Simulation summary

Within DFT (r2SCAN), HfCo6Ga6 (space group Immm) is found to have a cell volume per atom of 13.3 Å^3/atom.

Within DFT (r2SCAN), MnSbO2Cl (space group P21/c) is found to have a cell volume per atom of 17.4 Å^3/atom.

Within DFT-PBE, NpZn2Si2 (space group I4/mmm) is found to have a cell volume per atom of 17.1 Å^3/atom.

Within hybrid DFT (HSE06), BaSrZnWO6 (space group I-4) is found to have a cell volume per atom of 13.0 Å^3/atom.

NbNBr (space group Pmmn) was studied in DFT (r2SCAN), where its cell volume per atom equals 20.3 Å^3/atom.

Within hybrid DFT (HSE06), KMn4O8 (space group C2/m) is found to have a cell volume per atom of 14.5 Å^3/atom.

Within DFT-PBE, Na2BeCl4 (space group Fd-3m) is found to have a cell volume per atom of 22.0 Å^3/atom.

Within DFT (r2SCAN), Ba2CaF6 (space group Immm) is found to have a cell volume per atom of 17.6 Å^3/atom.

Measurements on Bi2Se3 (R-3m) find a volume of 28.38 Å³/atom (diffraction). Within HSE06+D3, rhombohedral Bi2Se3 is found to have a cell volume per atom of 29.8 Å^3/atom.

Within DFT (r2SCAN), RuBe3 (space group Pm-3m) is found to have a cell volume per atom of 9.4 Å^3/atom.

Measurements on K2CdO2 (Pbcn) find a volume of 19.20 Å³/atom (diffraction). K2CdO2 (space group Pbcn) was studied in DFT (r2SCAN), where its cell volume per atom equals 19.1 Å^3/atom.

In experiments on CrN (Fm-3m), the volume is 8.92 Å³/atom (diffraction). Within DFT (r2SCAN), CrN (space group P-6m2) is found to have a cell volume per atom of 8.5 Å^3/atom.